Calculated properties

r2SCAN+rVV10 run on VPO3, two-dimensional (2D) nanosheet, two stacked monolayers, same orientation, oxygen above deeper-lying oxygen (remark: doubtful: the cells may be in different spin or electronic states, so their differences needn't come from the stated change) finished: magnetic moment = 0.6 μB/atom
PBEsol+D3(BJ) run on LuLaGeI2, two-dimensional (2D) nanosheet, bilayer, parallel stacking, I over I (remark: doubtful) finished: electron affinity = 4.4 eV
PET-OMat-S (machine-learned potential) run on MnAs (Pnma, no. 62) finished: formation energy = -0.3 eV/atom [measured: MnAs (P63/mmc): formation enthalpy = -56.9 kJ/mol, or -0.295 eV per atom]
r2SCAN meta-GGA run on 4H hexagonal Ag finished: volume = 17 Å³/atom [measured: volume = 18.04 Å³/atom (diffraction)]
r2SCAN+SOC run on Sr2MgZnF8 (P4/mmm), 1 + 1 superlattice finished: calculated band gap = 5.2 eV
TASK run on 2H-MnBaO3 (P63/mmc, no. 194) (remark: not the ground state) finished: calculated band gap = 1.7 eV
optB88-vdW run on ScVSi2 (Pmn21) finished: volume = 16 Å³/atom
PET-MAD-S 1.6 (machine-learned potential) run on WGe2 (I4/mmm, no. 139) finished: elastic constant C44 = 137.8 GPa, Poisson's ratio (Hill average) = 0.182, longitudinal speed of sound in a polycrystal = 5.415 km/s, transverse speed of sound in a polycrystal = 3.375 km/s, elastic Debye temperature = 448.7 K
DFT (PBE) run on CuGeO2 (P3m1, no. 156) finished: density = 5.189 g/cm³, mean distance to the nearest neighbour = 1.964 Å, lattice constant a = 3.490 Å, lattice constant c = 5.103 Å, mean distance from Ge to its 4 nearest neighbours = 2.003 Å
DFT (PBEsol) run on Cu2Ni2RhCo (Pmm2, no. 25), SL with (m, n) = (1, 1) finished: magnetic moment = 0.6 μB/atom
DFT (PBEsol) run on HgCd3S2Te2 (P3m1, no. 156) finished: formation energy = -0.4 eV/atom
DFT (PBEsol) run on AlYN2 (P3m1, no. 156) finished: elastic constant C33 = 203.3 GPa, elastic constant C44 = 35.18 GPa, highest zone-centre vibration of the computed cell = 702.8 cm⁻¹
DFT (PBE) run on MoTe2, two-dimensional (2D) nanosheet, bilayer, parallel stacking, Te over Te finished: ionization potential = 4.9 eV
DFT (PBEsol) run on WMoGe2Si2 (Cmmm, no. 65), SL with (m, n) = (1, 1) finished: formation energy = -0.3 eV/atom
DFT-LDA run on NbTaSeSTe2 (P3m1, no. 156), SL with (m, n) = (2, 2) (remark: doubtful: the average over energy may be far from the value at the Fermi level itself, and can even change the other way) finished: density of states within about 0.4 eV of the Fermi level = 0.725 states/eV per atom
DFT (PBE) run on NiCu (P4/nmm, no. 129), SL with (m, n) = (2, 2) finished: density of states within about 0.4 eV of the Fermi level = 0.995 states/eV per atom, spin polarisation near the Fermi level = -39.56 %, largest spin moment on one atom = 0.389 μB, Drude plasma energy (mean over directions) = 5.378 eV, Drude plasma energy (in the basal plane) = 5.541 eV, Drude plasma energy (along c) = 5.036 eV